DFT results

Crystal; Space group; Case; Theory; Remark; Result; experiment
Mn2CuAl2Ga; #139; -; PET-OMat-S (machine-learned potential); -; volume 13.3 Å³/atom; -
Fe13CoIr2; P4/mmm; -; HSE03; -; "density of states within about 0.4 eV of the Fermi level 0.368 states/eV per atom; spin polarisation near the Fermi level -34.55 %; largest spin moment on one atom 3.243 μB"; -
Cd2SnPbP3Bi; #1; -; DFT-HSE06; -; calculated band gap 0.19 eV; -
MnNi6In; #123; -; SevenNet-0 (machine-learned potential); -; bulk modulus 120 GPa; -
NaScSn2O6; R3; -; DD-r2SCANH; -; calculated smallest direct gap 4.995 eV; -
ordered Si0.375Ge0.625O2; #1; at 6 GPa; DFT-HSE06; doubtful; hole mass (harmonic mean over directions) 3.949 m_e; -
VI3 (vanadium triiodide); #12; -; r2SCAN+D3(BJ); -; net moment 0.50 μB/atom; VI3 (R-3): saturation moment per atom 0.3 μB (magnetization)
MoCrPt6; #123; +1% biaxial strain in the (100) plane; DFT-r2SCAN; -; net moment 0.58 μB/atom; -
ordered TaSe0.25S2.75; #6; -; HSE06+D3(BJ); -; calculated band gap 0.44 eV; -
LuPt2Ge2; #139; -; AM05; doubtful: it includes the strain energy of another functional's geometry; energy of formation -0.73 eV/atom; -
Mn2FeNi2CoAl2; #115; -; DFT-r2SCAN; doubtful: the cells may be in different spin or electronic states, so their differences needn't come from the stated change; "density of states within about 0.2 eV of the Fermi level 0.409 states/eV per atom; spin polarisation near the Fermi level 92.28 %; largest spin moment on one atom 3.263 μB"; -
LaCo2P; #65; spins ferromagnetic; DFT-PBEsol; -; "density of states within about 0.4 eV of the Fermi level 0.820 states/eV per atom; spin polarisation near the Fermi level 4.89 %; largest spin moment on one atom 0.194 μB"; -
BSiAsN4; #146; -; HSE06+BSE; -; "binding energy of the lowest direct exciton 1.098 eV; energy of the lowest bright exciton 4.558 eV; refractive index at 589 nm with excitons 2.033"; -
Ge4Si3; #160; -; DFT-r2SCAN; -; volume 21.6 Å³/atom; -
K2AlF6; P-3m1; at 10 GPa; DFT-r2SCAN; -; change in volume -15.59 %; -
Zr4PtCu; #97; -; SevenNet-l3i5 (machine-learned potential); -; energy of formation -0.43 eV/atom; -
CoNiW2P4; #164; -; r2SCAN+rVV10; -; density of states within about 0.2 eV of the Fermi level 0.309 states/eV per atom; -
ScAgHfSe4; Imma; -; SCAN+rVV10; -; calculated smallest direct gap 0.588 eV; -
NiAuCu2In8; I4/mmm; -; PET-OMat-S (machine-learned potential); -; "shear modulus (Hill average) 25.13 GPa; Young's modulus (Hill average) 66.01 GPa; elastic constant C11 89.38 GPa; elastic constant C12 44.60 GPa; elastic constant C13 42.27 GPa; elastic constant C33 92.79 GPa"; -
CrCu5As; #123; -; DFT-r2SCAN; not the ground state; "density of states within about 0.2 eV of the Fermi level 0.479 states/eV per atom; spin polarisation near the Fermi level 6.19 %; largest spin moment on one atom 3.335 μB"; -
HfPdMnGa; F-43m; -; DFT-r2SCAN; -; "density 11.38 g/cm³; mean distance to the nearest neighbour 2.688 Å; lattice constant a 6.207 Å; mean distance from the Mn site to its 8 nearest neighbours 2.688 Å"; -
VSnS2Se2; P-3m1; on the lattice of NbSnS2Se2; rev-vdW-DF2; -; net moment 0.17 μB/atom; -
La2AlSi; #38; -3% biaxial strain in the (010) plane; DFT-r2SCAN; -; "longest distance from Al to its first shell of neighbours 2.581 Å; strain normal to the (010) plane 2.430 %"; -
MgH2; Fm-3m; -; DFT-r2SCAN; -; "density of states within about 0.2 eV of the Fermi level 0.058 states/eV per atom; shear modulus (Hill average) 23.89 GPa; Young's modulus (Hill average) 63.75 GPa; elastic constant C11 164.6 GPa; elastic constant C12 14.00 GPa; elastic constant C44 8.20 GPa"; -